Ti₃RhPt₂ [P4/mmm, No. 123]
functional: PET-OMat-S (machine-learned potential)
elastic stiffness c44: 72.53 GPa
Poisson's ratio ν_H in the Hill approximation: 0.346
isotropic aggregate V_P: 4.840 km s⁻¹
transverse sound velocity v_t of the polycrystalline aggregate: 2.346 km s⁻¹
elastic-constant Debye temperature T_D: 315.7 K

LaSeF [P63mc]
functional: SCAN
theoretical band gap: 2.9 eV
experiment: LaSeF (P4/nmm): band gap = 2.2 eV

Ca3FeCu2O6 [C2/m]
functional: r²SCAN+rVV10
N(E) within ~0.4 eV of E_F: 0.137 states/eV per atom
spin polarization near E_F: -14.10 %
largest local magnetic moment (spin contribution): 2.792 μB
E_mix (ref. CaCuO₂ and CaFeO₂, both P4/mmm): -34.43 meV per atom

wurtzite BeO, uniaxial strain ∥ [11̄00]: +1%
functional: HISS
theoretical minimum vertical band gap: 10.76 eV
experiment: unstrained BeO (wurtzite, P63mc): band gap = 10.6 eV

MgTe [R3m, No. 160], +0.5% biaxial strain parallel to (0001)
functional: DFT-r2SCAN
average volume per atom: 34 Å³ per atom
experiment: unstrained MgTe (P63mc): volume = 33.00 Å³/atom (diffraction)

InGa3P3Sb [R3m], +1% biaxial strain in the (0001) plane
functional: GFN1-xTB (tight binding)
softest optical mode frequency at q = 0 (negative if unstable): 34.01 cm-1

PbS [F4̄3m, No. 216]
functional: N12-SX
theoretical band gap: 1.4 eV
experiment: PbS (Fm-3m): band gap = 0.42 eV (300 K)

Cd3Mg2SeTe4 [I-4m2]
functional: DFT-HSE06
theoretical band gap: 1.9 eV

GaTaO4 [F-43m]
functional: MACE-MPA-0+D3(BJ) (machine-learned potential)
average volume per atom: 26 Å³ per atom

Ta4Nb4MnFe [Cmmm]
functional: DFT-r2SCAN
mass per unit volume: 12.23 g/cm^3
average nearest-neighbor distance: 2.731 angstrom
cell parameter a: 4.488 angstrom
unit cell dimension b: 16.24 angstrom
unit cell dimension c: 4.492 angstrom
mean interatomic distance between manganese and its 8 nearest neighbouring atoms: 2.699 angstrom

Ni5SbTe2 [I4/mmm], at 8 GPa
functional: DFT-HSE06
N(E) within ~0.2 eV of E_F: 0.423 states/eV per atom

TiZn [P4/nmm, No. 129]
functional: DFT-r2SCAN
remark: doubtful
N(E) within ~0.2 eV of E_F: 0.820 states/eV per atom
avg. Fermi velocity v_F: 2.755 10⁵ m/s

Rb₃WO₃F₃ [R3, No. 146]
functional: optB88-vdW
electron band mass: 2.75 m₀

CaHN [I4mm], on the lattice of SrHN
functional: PBEsol+D3(BJ)
relative permittivity ε_r (electronic contribution, averaged over directions): 4.799
orientationally averaged refractive index in the long-wavelength limit: 2.191
Δn (n_e − n_o): -0.181

Ge3Si5 [R3m], -0.8% uniaxial strain along [0001]
functional: DFT-PBEsol
softest optical mode frequency at q = 0 (negative if unstable): 57.81 cm-1

PdRuF6 [R-3]
functional: SevenNet-0 (machine-learned potential)
softest optical mode frequency at q = 0 (negative if unstable): 109.8 cm-1

CaAu₂Al [P6₃/mmc, No. 194]
functional: PET-OMat-S (machine-learned potential)
remark: without LO-TO splitting
top zone-centre optical mode: 250 cm-1

ordered SrS₀.₈Te₀.₂ [I4/m, No. 87]
functional: DFT-PBEsol
formation energy per atom: -2.1 eV/atom

La3FeSb [P4mm]
functional: DFT-r2SCAN
mass per unit volume: 6.852 g/cm^3
cell parameter a: 5.290 angstrom
unit cell dimension c: 5.147 angstrom
⟨d⟩ from the Sb site to its 12 NNs: 3.708 angstrom

Ca₂OS [R3̄m, No. 166]
functional: DFT-PBEsol
theoretical band gap: 2.1 eV

Cd₂HgZnSe₄ [Pmm2, No. 25]
functional: DFT-HSE06
formation energy per atom: -0.7 eV/atom

Ni₂CuIn [P4/mmm, No. 123]
functional: MACE-MPA-0 (machine-learned potential)
bulk modulus B: 139 GPa

CrSnO₂ [P6₃/mmc, No. 194], +0.75% biaxial strain parallel to (112̄0)
functional: DFT-PBEsol
remark: without LO-TO splitting
top zone-centre optical mode: 539 cm-1

FeIr7 [Fm-3m]
functional: vdW-DF2
remark: not the ground state; doubtful: it includes the strain energy of another functional's geometry
formation energy per atom: 0.1 eV/atom

Sc₃S₄ [I4/mmm, No. 139]
functional: BEEF-vdW
average volume per atom: 20 Å³ per atom

Co₂CuAl [Fm3̄m, No. 225]
functional: r²SCAN+SOC
N(E) within ~0.2 eV of E_F: 1.042 states/eV per atom
largest local magnetic moment (spin contribution): 1.151 μB
maximum on-site orbital magnetic moment (absolute value): 0.077 μB

Al₄NAs₂P [P3m1, No. 156]
functional: PET-MAD-S 1.6 (machine-learned potential)
bulk modulus B: 89 GPa

LaRhBiO₆ [P312, No. 149]
functional: DFT-PBEsol
net magnetic moment μ: 0.1 μB per atom

Pt4S3O [I-42m]
functional: PET-OMAD-S (machine-learned potential)
Voigt–Reuss–Hill shear modulus: 33.23 GPa
Hill-averaged Young's modulus: 92.41 GPa
maximum zone-centre vibrational frequency of the computational cell: 504.6 cm-1
E_mix (ref. PtS and PtO, both P42/mmc): 18.96 meV per atom
Poisson's ratio ν_H in the Hill approximation: 0.391

In₂BiSbTe₄ [P2/m, No. 10]
functional: WC
theoretical band gap: 0.0 eV

BeZnSeTe [P3m1, No. 156]
functional: DFT-HSE06
theoretical minimum vertical band gap: 2.303 eV

CsNa₂BiBr₆ [R3, No. 146], -1.2% biaxial strain parallel to (0001)
functional: DFT-r2SCAN
out-of-plane strain normal to (0001): 1.121 %